DFT results

According to PBEsol, NiCoHfSi2 (I-4m2) has a density of states within about 0.2 eV of the Fermi level of 0.749 states/eV per atom. According to rev-vdW-DF2, ordered Ta0.5Nb0.5WSe4 (Pmm2) ((010) biaxial strain, ε∥ = +1.6%, ε⊥ = 0) has an energy relative to the unstrained cell of 6.766 meV/atom and a mean in-plane stress, positive in tension of 3.207 GPa. According to PBEsol, NbC (P6_3/mmc) has a density of states within about 0.2 eV of the Fermi level of 0.455 states/eV per atom and a mean Fermi velocity of 5.865 10⁵ m/s. At the optB88-vdW level, WTaTe4 (P-6m2) shows a density of states within about 0.2 eV of the Fermi level of 0.498 states/eV per atom. At the revPBE level, L12 Au3Pt (Pm-3m) (uniaxial strain ∥ [111]: +0.5%) (remark: doubtful: the k-mesh, or the interpolation on it, may be too coarse) shows a density of states within about 0.2 eV of the Fermi level of 0.468 states/eV per atom and a mean Fermi velocity of 6.646 10⁵ m/s. At the GW (G₀W₀@PBE) level, zinc blende AlP (F-43m) shows a theoretical smallest direct gap of 4.207 eV. Measurements on AlP (F-43m) find a smallest direct gap of 3.62 eV. According to PET-OMat-S+D3(BJ) (machine-learned potential), GeSSe (P3m1) (remark: without LO-TO splitting) has a top optical phonon of 347 cm⁻¹. At the optB88-vdW level, Mo3WS8 (Imm2) (-2% biaxial strain in the (010) plane) shows a volume of 17.9 Å³ per atom. According to PBE, ordered Sn0.75Si0.25O2 (Cmmm) (at p = 15 GPa) has a theoretical band gap of 1.81 eV. According to optB86b-vdW, galena (PbS) (Fm-3m) (+2.4% shear, axes [001] and [110]) has an energy relative to the unstrained cell of 0.907 meV/atom and a shear stress of 0.462 GPa. According to r²SCAN, a sheet of Sc4COCl4 has a work function of 4.21 eV. At the GFN1-xTB (tight binding) level, Ti2CN (P-3m1) (+2.25% [0001] uniaxial strain, lateral dimensions fixed) shows an energy relative to the unstrained cell of 7.455 meV/atom and a uniaxial stress, positive in tension of 9.653 GPa. According to PBEsol, In3SbBi2 (Pmm2) (biaxially strained by +2% in the (001) plane) has a longest distance from Sb to its first shell of neighbours of 3.045 Å. According to LDA, ordered Zn0.5Hg0.5Te (P3m1) has a bulk modulus of 49 GPa. At the MEAM (force field) level, B1 AlN ((110) biaxial strain, ε∥ = -4.5%, ε⊥ = 0) shows an energy relative to the unstrained cell of 92.16 meV/atom and a mean in-plane stress, positive in tension of -43.73 GPa. According to WC, B3NP2 (P3m1) has a hole mass (harmonic mean over directions) of 0.312 m_e. According to PBE, a sheet of Hf4ZrS10 (+1% uniaxial strain in its plane, at right angles to a shortest lattice vector) has an ionization potential of 6.38 eV. According to SCAN, Sn2Sr (P6/mmm) (same cell size and shape as SrGa2) (remark: doubtful) has a mean Fermi velocity of 6.711 10⁵ m/s. At the PBE level, BiLiI4 (Imma) (remark: doubtful) shows a hole mass (harmonic mean over directions) of 1.560 m_e. At the PBE level, ordered PdGe0.25Si0.75 (Pm) ((001) biaxial strain, ε∥ = +3.6%, ε⊥ = 0) shows a density of states within about 0.2 eV of the Fermi level of 0.266 states/eV per atom, an energy relative to the unstrained cell of 34.22 meV/atom and a mean in-plane stress, positive in tension of 8.971 GPa. According to MACE-MPA-0 (machine-learned potential), Zn3In (Pmm2) has an energy of formation of 0.09 eV per atom. According to r²SCAN, Fe2Sr3O5Br2 (I4/mmm) has a density of states within about 0.4 eV of the Fermi level of 0.179 states/eV per atom, a spin polarisation near the Fermi level of -47.10 % and a largest spin moment on one atom of 3.871 μB. In the lab, it shows an ordered moment of 4.07 μB (for Fe, at 2 K, by neutron diffraction, on a powder). According to PBE, SnGeSiN4 (Pm) has a mean electron mass of 0.30 electron masses. According to PBE0@PBE, InPS4 (I-4) (biaxially strained by -2% in the (001) plane) has a theoretical band gap of 4.09 eV. Measurements on unstrained InPS4 (I-4) find a band gap of 3.44 eV.